DFT results

iridium(IV) sulfide (IrS2) in P-1, no. 2 was studied in r2SCAN, where its modulus of rigidity (G) equals 35 GPa and its Young's modulus E equals 86 GPa.
Within r2SCAN, CaPrGe3 in Cmcm, no. 63 is found to have an average volume per atom of 23.7 Å^3/atom.
Within r2SCAN, MgMnN2 in I-42d is found to have a formation enthalpy of -0.60 eV/atom.
Within PBEsol ΔSCF, scaled to measurement, monocalcium aluminate (CaAl2O4) in P2_1/m, no. 11 is found to have an estimated E_abs (Ce³⁺, lowest 4f→5d) of 3.41 eV.
Pd6B in Pmn21 was studied in RPBE, where its DFT (RPBE) adsorption energy for O* equals 0.38 eV, its *CO adsorption energy ΔE from RPBE equals -1.65 eV and its RPBE ΔΔE_ads (O − CO) equals 2.02 eV.
Fe9Ni8Te4 in P4/m, no. 83 was studied in r2SCAN, where its highest magnetic moment on any atom equals 2.99 Bohr magnetons, its saturation magnetization equals 1.15 T, its magnitude of the spin polarization at the Fermi level equals 35 % and its energy change from FM to the most stable non-FM ordering equals 37 meV per magnetic atom.
Within r²SCAN+rVV10, AcCu3 in Pnma is found to have a modulus of rigidity (G) of 26 GPa and a Young's modulus E of 71 GPa.
MnNi3 in I4/mmm, no. 139 was studied in r2SCAN, where its bulk modulus K equals 182 GPa.